Simulation summary

NbW3B2 (Fmm2) by DFT (r2SCAN) => mean atomic volume 12.6 Å³/atom
ThHfTi2O8 (I-4) by DFT (r2SCAN) => mean atomic volume 11.8 Å³/atom
Tl2Cd3(CN2)4 (P-3m1) by r2SCAN+rVV10 => mean atomic volume 15.1 Å³/atom
Cs2CaSi4 (Cmcm) by DFT (r2SCAN) => mean atomic volume 38.0 Å³/atom
Cs3MnBr5 (Cmcm) by DFT (r2SCAN) => mean atomic volume 37.4 Å³/atom [lab value: Cs3MnBr5 (I4/mcm): volume = 39.83 Å³/atom (diffraction)]
K2Sn2BiSb (P3m1) by hybrid DFT (HSE06) => mean atomic volume 38.0 Å³/atom
Sc6TeO12 (R-3) by DFT (r2SCAN) => mean atomic volume 11.4 Å³/atom
Na4PdO3 (P-1) by DFT (r2SCAN) => mean atomic volume 14.3 Å³/atom
SrYb3F8 (Pm-3m) by hybrid DFT (HSE06) => mean atomic volume 15.2 Å³/atom
cubic trilithium bismuthide by DFT (r2SCAN) => mean atomic volume 18.8 Å³/atom
Ni2AlSi (Pmc2_1) by DFT (PBE) => mean atomic volume 12.7 Å³/atom
ZrIr (Pnma) by DFT (r2SCAN) => mean atomic volume 18.4 Å³/atom [lab value: ZrIr (Pm-3m): volume = 18.26 Å³/atom (diffraction)]
RuPt2Al3 (P-3m1) by DFT (r2SCAN) => mean atomic volume 13.9 Å³/atom
NpSbTe (P4/nmm) by r2SCAN+rVV10 => mean atomic volume 28.9 Å³/atom
MnCu2 (Fd-3m) by DFT (PBE) => mean atomic volume 13.1 Å³/atom
Ba2BiInSe5 (Cmc2_1) by DFT (r2SCAN) => mean atomic volume 31.1 Å³/atom [lab value: volume = 30.29 Å³/atom (293 K, diffraction)]
La2GaGe2 (Immm) by DFT (r2SCAN) => mean atomic volume 24.8 Å³/atom
MoBe2 (Fd-3m) by DFT (r2SCAN) => mean atomic volume 10.4 Å³/atom
ScPS4 (C2/m) by r2SCAN+rVV10 => mean atomic volume 22.6 Å³/atom
RbAg4Br5 (F-43m) by HSEsol => mean atomic volume 33.1 Å³/atom
HfNi2Si2 (I4/mmm) by DFT (r2SCAN) => mean atomic volume 13.3 Å³/atom
ordered Cd0.75Zn0.25S (P-43m) by r2SCANh => mean atomic volume 23.7 Å³/atom
Lu2MgSe4 (P4_122) by r2SCAN+rVV10 => mean atomic volume 24.7 Å³/atom
Na3CaCoFe3O8 (P1) by DFT (r2SCAN) => mean atomic volume 13.6 Å³/atom
CsZnBrCl3 (P1) by DFT (r2SCAN) => mean atomic volume 35.3 Å³/atom
cotunnite-type thorium disulphide by HSEsol => mean atomic volume 21.8 Å³/atom [lab value: volume = 22.29 Å³/atom (diffraction)]
Li4CuF7 (F-43m) by DFT (r2SCAN) => mean atomic volume 11.5 Å³/atom
Ti2NbB6 (P6/mmm) by DFT (PBE) => mean atomic volume 8.8 Å³/atom
Cs2HfI6 (Fm-3m) by DFT (PBE) => mean atomic volume 48.1 Å³/atom [lab value: volume = 43.46 Å³/atom (diffraction)]
CsLaO2 (P6_3/mmc) by hybrid DFT (HSE06) => mean atomic volume 21.1 Å³/atom
MgMnIrSn (F-43m) by DFT (r2SCAN) => mean atomic volume 16.5 Å³/atom
Ag2LaLuS4 (P2_1) by DFT (r2SCAN) => mean atomic volume 24.1 Å³/atom